Calculated properties

1. diamond cubic Sn, ε_biax = +1.5% in the (001) plane: PET-OMat-S (machine-learned potential) (remark: without LO-TO splitting) highest phonon wavenumber at q = 0 (without LO–TO splitting) 176 cm-1 [measured: Sn (diamond cubic (alpha-Sn), Fd-3m): highest zone-centre phonon 198 cm⁻¹ (film, 300 K, Raman spectroscopy)]
2. GaInPSb (Pmm2, orthorhombic), ε_biax = -1.6% in the (010) plane: PET-MAD-S 1.6 (machine-learned potential) (remark: without LO-TO splitting) highest phonon wavenumber at q = 0 (without LO–TO splitting) 312 cm-1
3. Cu2Ni (Fm-3m, cubic), in the unit cell of NiPt2: MACE-MPA-0 (machine-learned potential) (remark: without LO-TO splitting) highest phonon wavenumber at q = 0 (without LO–TO splitting) 187 cm-1
4. CuSe (F-43m), on the lattice of CuS: PET-MAD-S 1.6 (machine-learned potential) (remark: without LO-TO splitting) highest phonon wavenumber at q = 0 (without LO–TO splitting) 290 cm-1 [measured: unstrained CuSe (hexagonal CuSe, P63/mmc): highest zone-centre phonon 262 cm⁻¹ (powder, micro-Raman spectroscopy)]
5. demicheleite-(Br) (BiSBr) (Pnma, orthorhombic), ε_biax = -3% in the (100) plane: PBE+D3(BJ) (remark: without LO-TO splitting) highest phonon wavenumber at q = 0 (without LO–TO splitting) 291 cm-1 [measured: unstrained BiSBr (Pnma): highest zone-centre phonon 286.7 cm⁻¹ (Raman spectroscopy)]
6. ZrS2 (P-3m1, trigonal): PBE+D3(BJ) (remark: without LO-TO splitting) highest phonon wavenumber at q = 0 (without LO–TO splitting) 324 cm-1 [measured: highest zone-centre phonon 334 cm⁻¹ (1T trigonal, 300 K, micro-Raman spectroscopy)]
7. Zn2Cd3Pt3 (Pmm2, orthorhombic): PET-OMAD-S (machine-learned potential) (remark: without LO-TO splitting) highest phonon wavenumber at q = 0 (without LO–TO splitting) 203 cm-1
8. PdPbS2 (Imma, orthorhombic): PW91 (remark: without LO-TO splitting) highest phonon wavenumber at q = 0 (without LO–TO splitting) 344 cm-1
9. PbSrPCl, sheet: PBEsol (remark: without LO-TO splitting) highest phonon wavenumber at q = 0 (without LO–TO splitting) 282 cm-1
10. zinc-blende InAs: r2SCAN (remark: without LO-TO splitting) highest phonon wavenumber at q = 0 (without LO–TO splitting) 210 cm-1 [measured: highest zone-centre phonon 218.7 cm⁻¹ (zinc blende, 300 K, micro-Raman backscattering)]
11. LiH2N (P42/ncm, tetragonal): PBE+D3(BJ) (remark: without LO-TO splitting) highest phonon wavenumber at q = 0 (without LO–TO splitting) 3317 cm-1 [measured: LiH2N (I-4): highest zone-centre phonon 3332 cm⁻¹ (asymmetric N-H stretch)]
12. SiGe7 (P-43m): Tersoff (force field) (remark: without LO-TO splitting) highest phonon wavenumber at q = 0 (without LO–TO splitting) 411 cm-1